First-principles data

Compound; Space group; System; experiment; Method; Remark; Result
elemental tin; Pm-3n; -; Sn (I41/amd): volume 27.06 Å³/atom (298 K, diffraction); HSE06; -; atomic volume 27.7 Å³/atom
In2Al3GaAs4P2; Cm; -; -; N12; -; atomic volume 23.2 Å³/atom
MgZn2O3; P3m1; at 5 GPa; -; SCAN+rVV10; -; atomic volume 11.3 Å³/atom
lanthanum lutetium oxide (LaLu3O6); Pmn21; (100) plane strained biaxially by -1%; -; r2SCAN; -; atomic volume 12.8 Å³/atom
trititanium aluminide; Fmmm; -; -; LDA; -; D(E) averaged from about 0.4 eV below to about 0.4 eV above EF 1.129 states/eV per atom
blue gold (AuIn2); -; (110) plane strained biaxially by -0.5%; unstrained AuIn2 (Fm-3m): band gap 0 eV (a metal, no gap); LDA; -; calculated bandgap 0.00 eV
Ti3Nb2Cu intermetallic; P4/mmm; -; -; r2SCAN; -; calculated bandgap 0.00 eV
ditantalum pentoxide; Cmmm; -; Ta2O5 (phase not stated): band gap 4.1 eV (approximate value); B3PW91; -; calculated bandgap 3.86 eV
AlBN2; R3m; external pressure of 6 GPa; -; HSE06; -; calculated lowest direct bandgap 5.436 eV
ordered In0.25Ga0.25Al0.5Sb0.75As0.25; Cm; -; -; r2SCAN; -; atomic volume 28.9 Å³/atom
ordered AlAs0.4Sb0.6; R-3m; (11-20) plane strained biaxially by -3%; -; LAK; -; calculated bandgap 0.00 eV
KBrCl2; R-3m; -; -; PBEsol; -; "lowest optical phonon frequency at Γ (imaginary shown as negative) 53.95 cm-1; mean electronic dielectric constant ε∞ 3.435; orientationally averaged refractive index in the long-wavelength limit 1.853; birefringence Δn (ne − no) 0.619"
ordered MgS0.8Te0.2; I-4m2; -; -; PBEsol; without LO-TO splitting; ω_max(Γ) 379 cm-1
RbCsO; F-43m; -; -; PBEsol; -; atomic volume 27.3 Å³/atom
CaMgSbI; R-3m; -; -; r2SCAN+D3(BJ); -; me* 0.38 m_e
AgLiCdSiS4; I-4; -; -; AK13; -; calculated lowest direct bandgap 3.199 eV